First-principles data

## CaMnOS [Cmc2_1], (100)-oriented surface, thickness t = 7.5 Å
PBEsol results
remark: not the ground state
highest spin moment of any atom: 3.886 μB

## EuFCl [P4/nmm], (100) surface, 6.0 Å film
HSEsol results
highest spin moment of any atom: 6.744 μB

## La4Ni3O8 [I4/mmm]
HISS results
highest spin moment of any atom: 0.790 μB

## NiO4P [I4_1md]
HSE06 results
highest spin moment of any atom: 0.997 μB

## Cl6CsRe, (11-20) surface slab, slab thickness of about 14 Å, indexed in the ordered cell, Cl atoms nearest the surface replaced with F
PBEsol results
highest spin moment of any atom: 1.317 μB

## Ni3O8V2 [Cmce], Pd_Ni (site 1 of 2), 1 out of 6
HSE06 results
highest spin moment of any atom: 1.708 μB

## MgO8Ta2Zr [P2], P_O (site 2 of 4), 1 out of 16
r2SCAN results
remark: doubtful: differences from other cells or methods may come from unequal k-meshes, smearings or other settings
highest spin moment of any atom: 0.416 μB

## Cs3CuF6 [P-1]
AK13 results
highest spin moment of any atom: 1.109 μB

## F5MnRb2 [P4/mmm]
TM results
remark: not the ground state
highest spin moment of any atom: 3.666 μB
expt.: ordered moment 3.3 μB (for Mn, give or take 0.1, by neutron diffraction, on a powder)

## KRb2MoSe4 [I-42m]
PBEsol results
highest spin moment of any atom: 0.614 μB

## Cl5Fr2MoO [I4mm], (100)-oriented surface, thickness t = 10.9 Å
BEEF-vdW results
highest spin moment of any atom: 0.833 μB

## CaMoO6Sc2 [R3]
r²SCAN+rVV10 results
highest spin moment of any atom: 1.263 μB